Simulation summary

## Be₂₂Re (Fd-3m)
r2SCAN results
mass density: 3.37 g/cm^3
ΔE vs. competing phases: -4 meV per atom
energy of cohesion: 4.03 eV per atom
DOS at the Fermi level: 0.15 per eV per atom
expt.: density 3.304 g/cm³ (X-ray density)

## WAlSi (P3212)
r2SCAN results
magnetic moment per atom: 0.00 μB/atom

## Mn₅P₂Se₂ (P-4m2)
r2SCAN results
remark: the magnetic order is undecided
highest magnetic moment on any atom: 4.17 Bohr magnetons
saturation magnetic polarisation J_s: 0.00 T
min(E_non-FM) − E_FM: -480.7 meV per magnetic atom

## Fe4B (P4/mbm)
r2SCAN results
magnetic moment per atom: 1.94 μB/atom
expt.: Fe4B (amorphous): saturation moment per atom 1.6 μB (approximate value, per Fe atom)

## MoTeS (Pmma)
r2SCAN+D4 results
calculated energy gap: 0.69 eV

## GaInRb₂F₆ (Fm-3m)
HSE06 results
calculated energy gap: 4.38 eV

## Cu₆LaSr₂ (P6/mmm)
r2SCAN results
volume per atom: 21.6 Å^3/atom

## Si₂H₆S (P4₂nm)
r2SCAN+rVV10 results
volume per atom: 15.2 Å^3/atom
expt.: Si2H6S (Pbcn): volume 14.48 Å³/atom (diffraction)

## N₃S₄Cl (Fmm2)
r2SCAN+D4 results
magnetic moment per atom: 0.00 μB/atom

## ScSn2NbO6 (R3m)
PBEsol results
magnetic moment per atom: 0.00 μB/atom

## AlSbO3 (R-3)
PBE results
volume per atom: 16.6 Å^3/atom

## lithium orthotantalate (I-42m)
r2SCAN results
volume per atom: 11.4 Å^3/atom
expt.: Li3TaO4 (C2/c): volume 9.39 Å³/atom (diffraction)

## Ca₂SbCl (I4₁/amd)
HSEsol results
E_form: -1.67 eV per atom

## chromium dioxide (I-42d)
r2SCAN+rVV10 results
volume per atom: 15.9 Å^3/atom
expt.: CrO2 (P42/mnm): volume 9.50 Å³/atom (diffraction)

## CuFeBr4 (P-42c)
r2SCAN+U results
mass density: 4.13 g/cm^3
ΔE vs. competing phases: 53 meV per atom

## Ra9Pr4W11O48 (P1)
r2SCAN results
volume per atom: 17.0 Å^3/atom

## Zn₂CoAs (P4₂/mnm)
r2SCAN results
calculated energy gap: 0.00 eV

## ReTh₃Si₄Cl (P-3m1)
r2SCAN+rVV10 results
magnetic moment per atom: 0.00 μB/atom

## Sr6NiI10 (P-1)
r2SCAN results
E_form: -1.58 eV per atom

## Li2Cu2ZnTe3 (P63mc)
r2SCAN results
magnetic moment per atom: 0.00 μB/atom

## SnNiBa₂O₆ (Fm-3m)
PBE+U results
mass density: 6.46 g/cm^3
DOS at the Fermi level: 0.60 per eV per atom

## PtRe₃Hf₉Si (P6₃/mmc)
r2SCAN results
mass density: 14.62 g/cm^3
energy of cohesion: 6.97 eV per atom
DOS at the Fermi level: 0.379 per eV per atom

## Zn₂Li₃PN₄ (I-42m)
r2SCAN results
volume per atom: 9.4 Å^3/atom

## GaInRu (Fdd2)
r2SCAN results
magnetic moment per atom: 0.00 μB/atom

## Nb₂Er₃B₁₀ (P6/mmm), non-spin-polarized
PBE results
mass density: 8.31 g/cm^3
DOS at the Fermi level: 0.18 per eV per atom

## GaMn₆Ge (I-4m2)
r2SCAN results
E_form: -0.14 eV per atom

## Hg₃K₂S₄ (Ibam)
r2SCAN results
mass density: 5.55 g/cm^3
ΔE vs. competing phases: 10 meV per atom
energy of cohesion: 2.34 eV per atom
expt.: Hg3K2S4 (phase not stated): density 5.68 g/cm³ (orthorhombic, X-ray density)

## PbBiO2I (Cmcm)
r2SCAN+rVV10 results
magnetic moment per atom: 0.00 μB/atom

## Al₂ZnC₂ (R-3m)
AFQMC on cohesion (with the RPA's size correction) results
AFQMC cohesive energy: 4.72 eV per atom
proportion of the cohesion energy arising from correlation effects: 36 %

## SbAsO₄ (C2/c)
r2SCAN+D4 results
E_form: -1.32 eV per atom

## Au₅BrCl₄ (C2/m)
r2SCAN+D4 results
E_form: -0.27 eV per atom

## CuBaTeO₄ (Cc)
r2SCAN+rVV10 results
E_form: -1.63 eV per atom